Calculated properties

PBE run on rutile-type CaBr2, uniaxial strain ε = -2% along [110] finished: volume per atom = 34 Å3/atom; vs measured: unstrained CaBr2 (Pnnm): volume 32.74 Å³/atom (diffraction)
LDA run on Mo2Co (Fm-3m, No. 225), external pressure of 4.5 GPa finished: volume per atom = 15 Å3/atom
PET-MAD-S 1.6+D3(BJ) (machine-learned potential) run on wurtzite CdS (P63mc), +2.4% biaxial strain in the (0001) plane finished: volume per atom = 25 Å3/atom; vs measured: unstrained CdS (P63mc): volume 25.12 Å³/atom (diffraction)
LDA run on NaYF4 (R-3m), at 2.5 GPa finished: volume per atom = 12 Å3/atom